First-principles data

When CuAu-I-type MnNi is calculated with r2SCAN+SOC, the net spin moment is 2.4 Bohr magnetons per atom.

We ran r2SCAN+rVV10 on MoAgNi2 [I-4m2] (on the lattice of MoRuNi2) and found that its net spin moment is 0.0 Bohr magnetons per atom.

We ran HSE06 on ZrVSi2O7 [C2] and found that its net spin moment is 0.3 Bohr magnetons per atom.

When tetragonal Co2GaLiO4 [I-42m] is calculated with LDA+U (remark: not the ground state), the net spin moment is 0.8 Bohr magnetons per atom.

When tetragonal Fe2MnNZn [P4/mmm] (+2% biaxial strain in the (110) plane) is calculated with r2SCAN, the net spin moment is 1.6 Bohr magnetons per atom.

We ran HSE06 on monoclinic Mn6SSe4Te [Cm] and found that its net spin moment is 2.5 Bohr magnetons per atom.

When tetragonal Co3Ir5 [P4/mmm] is calculated with r2SCAN, the net spin moment is 0.8 Bohr magnetons per atom.

When orthorhombic Br3ClV [Pmn2_1] (at 4 GPa) is calculated with LDA+U, the net spin moment is 0.2 Bohr magnetons per atom.

We ran r2SCAN+rVV10 on Fe2CoPtNi2 [P4mm] (-0.8% biaxial strain in the (110) plane) and found that its net spin moment is 1.6 Bohr magnetons per atom.

When trigonal Mg3Mn3Se4Te2 [P3m1] (on the lattice of Mg3Zn3Se4Te2) is calculated with HSE06, the net spin moment is 1.2 Bohr magnetons per atom.

When spinel MgV2O4 [Fd-3m] (-0.8% uniaxial strain along [001]) is calculated with rev-vdW-DF2+U (remark: not the ground state), the net spin moment is 0.6 Bohr magnetons per atom.

We ran HSE06 on trigonal nickel perrhenate (NiRe2O8) [P-3m1] (+3% biaxial strain in the (0001) plane, other dimensions held) and found that its net spin moment is 0.2 Bohr magnetons per atom.

We ran r2SCAN on monoclinic CCa2Ge2Mn2 [C2/m] (remark: doubtful: the run may have ended in a false, metastable or unconverged electronic or spin state) and found that its net spin moment is 0.6 Bohr magnetons per atom.

We ran WC on cubic Au2GaMn [Fm-3m] (on the lattice of MnCu2Ga) and found that its net spin moment is 0.8 Bohr magnetons per atom.

When L12 CrNi3 [Pm-3m] is calculated with OFR2, the net spin moment is 0.6 Bohr magnetons per atom.

When rhombohedral CrO3Sb [R3c] is calculated with vdW-DF-cx, the net spin moment is 0.0 Bohr magnetons per atom.

When unstrained B2FeMn (alloy, Pnma) is measured, the saturation moment per atom is 0.6816 μB (magnetometry). We ran r2SCAN on orthorhombic B2FeMn [Amm2] (+4.5% biaxial strain in the (001) plane) and found that its net spin moment is 1.2 Bohr magnetons per atom.

When AlCoMn2 (F-43m) is measured, the net moment is 0.482 μB/atom (on a polycrystal). We ran WC on cubic AlCoMn2 [F-43m] (+1.5% biaxial strain in the (110) plane) and found that its net spin moment is 1.8 Bohr magnetons per atom.

When tetragonal Co4Ni [I4/m] is calculated with PBEsol, the net spin moment is 1.4 Bohr magnetons per atom.

We ran r2SCAN on TiNbCo6 [P4/mmm] (remark: doubtful) and found that its net spin moment is 0.8 Bohr magnetons per atom.

When tetragonal F2MnO2Sr2 [I4/mmm] is calculated with HSE06 (remark: not the ground state; doubtful: the run may have ended in a false, metastable or unconverged electronic or spin state), the net spin moment is 0.4 Bohr magnetons per atom.

We ran rSCAN on NbMn4Cd [F-43m] (on the lattice of NbMn4In) and found that its net spin moment is 2.2 Bohr magnetons per atom.

We ran PBEsol on tetragonal Co2CuNi3 [P4/mmm] and found that its net spin moment is 0.8 Bohr magnetons per atom.

When tetragonal Cd2CuTi2Zr [I4/mmm] (on the lattice of ZrTi2CuIn2) is calculated with r2SCAN+D3(BJ)-ATM, the net spin moment is 0.5 Bohr magnetons per atom.

We ran PBEsol+SOC on Co7Cu [Fm-3m] and found that its net spin moment is 1.4 Bohr magnetons per atom.

We ran PBEsol on cubic CrGaMn2 [Fm-3m] (remark: doubtful) and found that its net spin moment is 0.3 Bohr magnetons per atom.

We ran PBEsol+SOC on tetragonal GeInMn2 [P4/mmm] and found that its net spin moment is 0.9 Bohr magnetons per atom.

When hexagonal Cl3RbV [P6_3/mmc] is calculated with HSE06 (remark: not the ground state; doubtful: the run may have ended in a false, metastable or unconverged electronic or spin state), the net spin moment is 0.5 Bohr magnetons per atom.

We ran optPBE-vdW on monoclinic MoPt2Se4Te2 [C2/m] and found that its net spin moment is 0.3 Bohr magnetons per atom.

When tetragonal ruthenium sesquisilicide (Ru2Si3) [I4/mmm] is calculated with LDA, the net spin moment is 0.0 Bohr magnetons per atom.

We ran HSE06 on rhombohedral La2TeTi [R-3m] (on the lattice of La2IrTe) and found that its net spin moment is 0.6 Bohr magnetons per atom.

We ran rVV10 on triclinic AuF6O2 [P-1] (at 2 GPa) and found that its net spin moment is 0.1 Bohr magnetons per atom.